DFT results

In2Al4Ga2As5N3 (Pm) was studied in DFT (PBEsol), where its N(E) within ~0.4 eV of EF equals 0.095 states/eV per atom and its mixing energy relative to In2Ga6As5N3 and In2Al6As5N3 in the Pm structure equals 31.76 meV atom⁻¹.

The point defect Sb_Bi in tetragonal Bi2Fe2Rb (I4/mmm) (Sb doping level: 25%) was studied in r2SCAN meta-GGA, where its N(E) within ~0.4 eV of EF equals 0.450 states/eV per atom, its degree of spin polarisation around EF equals -24.94 %, its net spin magnetization integrated over the cell equals 10.13 μ_B and its maximum site-projected spin moment equals 2.649 μ_B.

The point defect Pb_In in tetragonal Ag6InSn (P4/mmm) (substitution level 1/4) was studied in DFT (PBEsol), where its substitution energy equals 0.65 eV.

β-molybdenum disilicide was studied in DFT (PBEsol) (remark: doubtful: the gap is so narrow that the bands may be crossed or inverted), where its calculated bandgap energy equals 0.03 eV.

Within DFT (PBE), trigonal In2NP(11-20) surface (P3m1) (thickness t = 5.8 Å) is found to have an E_vac − E_CBM of 4.61 eV.

Within DFT (PBEsol), hexagonal Cd3Se2Te(10-10) surface (P63mc) (thickness t = 3.8 Å) is found to have an E_surf of 0.24 J m⁻².

The (110) surface plane of cubic lead(II) telluride (PbTe) (Fm-3m) (thickness t = 13.5 Å) was studied in RPBE (remark: doubtful: it includes the strain energy of another functional's geometry), where its E_surf equals 0.18 J m⁻².

Within r2SCAN meta-GGA, In substituting for Si (next to 4 Si) in Si5C3 (P-43m) (1 in 20) is found to have a substitution energy of 4.52 eV.

Measurements on SnSe (orthorhombic (GeS-type, Pnma)) find an ionisation energy of 4.92 eV ((100) face, XPS secondary cut-off). An atomically thin sheet of orthorhombic tin(II) selenide (Pnma) (2 ML) was studied in HSE06@PBE, where its valence band maximum below the vacuum level equals 4.64 eV.

As measured, CoSi2 (Fm-3m) has a volume of 12.87 Å³/atom (diffraction). Within PET-OMat-S (machine-learned potential), fluorite-type CoSi2 (Fm-3m) is found to have a mean atomic volume of 12.8 Å³/atom.

The neutral point defect Vac_Mo in cubic ordered Hf0.5Zr0.5Mo2 (F-43m) (24-atom host supercell) was studied in DFT (PBEsol), where its average outward displacement of the defect's nearest neighbors equals -0.118 Å and its maximum displacement of a host atom from its unrelaxed position equals 0.122 Å.

Within DFT (PBE), Pd4As3PBr4 (P1) (remark: doubtful: the cell and its end members may not have kept one structure) is found to have a mixing energy relative to PdPBr and PdAsBr in the P212121 structure of -7.599 meV atom⁻¹.

Within r2SCAN meta-GGA, the point defect Al_Si in orthorhombic nickel monosilicide (NiSi) (Pmmn) (Al doping level: 25%) is found to have a N(E) within ~0.4 eV of EF of 0.199 states/eV per atom.

orthorhombic ordered Zr0.5Ti0.5Si2(110) surface (F222) (thickness t = 4.3 Å) was studied in DFT (PBEsol), where its work function Φ equals 3.60 eV.

Within DFT (PBEsol), WIrO4 (P21/c) is found to have a N(E) within ~0.4 eV of EF of 0.410 states/eV per atom.

The neutral point defect Vac_Ru in cubic GeRu (Pm-3m) (supercell of 32 atoms, under ruthenium-rich conditions) was studied in LAK (remark: doubtful: it includes the strain energy of another functional's geometry), where its defect formation enthalpy ΔHf equals 1.39 eV.

CuPt-ordered Ga0.5Al0.5As was studied in PBE+D3(BJ), where its calculated largest eigenvalue gap in the neighborhood of the Fermi level equals 0.641 eV and its calculated energy gap between occupied and unoccupied states equals 0.641 eV.

The point defect Ag_Fe in tetragonal iron(II) aluminate (FeAl2O4) (I41/amd) (substitution level 1/4) was studied in DFT (PBEsol), where its substitution energy equals 1.14 eV.

The (11-20) surface of WC-type VN (P-6m2) (6.8 Å film) was studied in DFT (PBEsol), where its N(E) within ~0.2 eV of EF equals 0.669 states/eV per atom.

Experiment gives As2Te3 (C2/m) a band gap of 1.0 eV (298 K). Within DFT-LDA, monoclinic arsenic(III) telluride (As2Te3) (C2/m) (remark: doubtful: the gap is so narrow that the bands may be crossed or inverted) is found to have a calculated bandgap energy of 0.12 eV.

Within r²SCAN+rVV10, the neutral point defect Vac_P in tetragonal dicobalt phosphide (Co2P) (I4/mmm) (24-atom supercell at +1.5% (001) epitaxial strain) (remark: doubtful) is found to have a N(E) within ~0.4 eV of EF of 0.763 states/eV per atom and a degree of spin polarisation around EF of -39.18 %.

The (101) surface plane of tetragonal ditantalum silicide (Ta2Si) (I4/mcm) (thickness t = 9.8 Å) was studied in RPBE, where its work function Φ equals 3.86 eV.

monoclinic C6Hf5Nb(010) surface (C2/m) (thickness t = 14.7 Å) was studied in DFT (PBE), where its E_surf equals 3.48 J m⁻².

Within r²SCAN+rVV10, orthorhombic NiPdSi2(110) surface (Pmm2) (thickness t = 11.4 Å) is found to have a N(E) within ~0.2 eV of EF of 0.226 states/eV per atom.

A neutral Cd-on-Ge antisite in Cd2GeSiO6 (R3) (40-atom cell) was studied in optB88-vdW, where its net spin magnetization integrated over the cell equals 2 μ_B and its maximum site-projected spin moment equals 0.214 μ_B.

Within MS2, a (0001) film of Rh (about 11 Å thick, with Pd for the outermost Rh) is found to have a work function Φ of 5.17 eV.

The point defect As_Ge (next to 3 Si and 1 Sn) in rhombohedral C4Ge2Si5Sn (R3) (substitution level 1/4) was studied in r2SCAN meta-GGA, where its lattice parameter along the a axis equals 5.960 Å, its c lattice constant equals 16.79 Å, its average distance from the dopant site to its 4 nearest neighbors equals 2.349 Å and its volume change per atom equals 0.001 %.

Within optB88-vdW, tetragonal AsO8PSc2 (I-4m2) is found to have a mean atomic volume of 11.3 Å³/atom.

trigonal As2BaSrZn(11-20) surface (P3m1) (thickness t = 8.7 Å) was studied in DFT-LDA, where its valence band maximum below the vacuum level equals 3.55 eV.

Within PBEsol+D3(BJ), a neutral Mg vacancy in LiMgN (Pnma) (24-atom cell, from the pure elements) (remark: doubtful: it includes the strain energy of another functional's geometry) is found to have a defect formation enthalpy ΔHf of 4.36 eV.

The (11-20) surface of TaVC (P3m1) (4.5 Å film) was studied in DFT (PBEsol) (remark: doubtful: it includes the strain energy of another functional's geometry), where its E_surf equals 3.62 J m⁻².

The (11-20) surface of InGaMgO4 (R3m) (8.4 Å film) was studied in r2SCAN meta-GGA, where its calculated bandgap energy equals 2.33 eV.